We ran MACE-MPA-0 (machine-learned potential) on alpha-vanadium pentoxide (+1% (001) biaxial strain) (remark: doubtful: it relaxed to a cell whose proportions differ from the given one's by over 8%) and found that its volume is 14.4 Å³ per atom. As measured, unstrained V2O5 (Pmmn) has a volume of 12.91 Å³/atom (diffraction).
When FrYSe2 [R-3m] (+1.6% [11-20] uniaxial strain) is calculated with PBEsol, the volume is 32.2 Å³ per atom.
We ran MS-PBEl on Ni6AlSi [P4/mmm] and found that its volume is 10.7 Å³ per atom.
We ran PBEsol on alpha-CdSO4 [Pmn21] (at 8 GPa) and found that its volume is 11.2 Å³ per atom. When CdSO4 (Pmn21) at ambient pressure is measured, the volume is 12.12 Å³/atom (diffraction).
When AuSbAs [P3m1] is calculated with PBEsol, the volume is 21.5 Å³ per atom.
When Rb2HOBr [P2_1/m] is calculated with HSE06, the volume is 27.2 Å³ per atom.
When LaMnSi3 [Fmm2] is calculated with r²SCAN+rVV10, the volume is 17.4 Å³ per atom.
When Nb10SnPb [C2/m] is calculated with PET-OMAD-S (machine-learned potential), the volume is 18.2 Å³ per atom.
When SnCSi [P3m1] is calculated with r2SCAN, the volume is 17.6 Å³ per atom.
We ran GFN1-xTB (tight binding) on InAl3PAs3 [Pmm2] (external pressure of 2 GPa) and found that its volume is 22.1 Å³ per atom.
We ran GFN1-xTB (tight binding) on TaTi4C5 [I4/m] and found that its volume is 9.3 Å³ per atom.
When Ta2SiP3 [P-4m2] is calculated with r2SCAN, the volume is 15.0 Å³ per atom.
We ran r²SCAN+SOC on Au5Sn2 [P4/mmm] and found that its volume is 20.2 Å³ per atom.
When Mg2AuGaSe4 [I-42m] (external pressure of 6 GPa) is calculated with HSE06, the volume is 23.3 Å³ per atom.
When SnGe5 [Cm] is calculated with r2SCAN, the volume is 24.9 Å³ per atom.
We ran PBEsol on full-Heusler NbFe2Al (+2% (110) biaxial strain) and found that its volume is 12.8 Å³ per atom.
When anatase-type SnO2 [I41/amd] is calculated with r²SCAN+D3(BJ)-ATM, the volume is 13.5 Å³ per atom. In experiments on SnO2 (P42/mnm), the volume is 11.91 Å³/atom (diffraction).
We ran rVV10 on TlSiS3 [P-31m] and found that its volume is 23.5 Å³ per atom.
When Hg2SiGeSe2 [Pc] is calculated with HSE03 (remark: doubtful: it relaxed to a cell whose proportions differ from the given one's by over 8%), the volume is 27.5 Å³ per atom.
We ran r²SCAN+D3(BJ) on Te2Se [R3m] and found that its volume is 30.8 Å³ per atom.
When PtAg5 [Cmmm] is calculated with EAM (force field), the volume is 16.3 Å³ per atom.
When Zn2GeO4 (zinc germanate) [Pbam] is calculated with r2SCAN, the volume is 9.8 Å³ per atom. When Zn2GeO4 (R-3) is measured, the volume is 13.41 Å³/atom (diffraction).
When CSi2 [I-4m2] is calculated with PBEsol, the volume is 12.9 Å³ per atom.
We ran PBEsol on tetragonal perovskite potassium niobate (+1% [001] uniaxial strain) and found that its volume is 12.9 Å³ per atom. Measurements on unstrained KNbO3 (P4mm) find a volume of 12.98 Å³/atom (diffraction).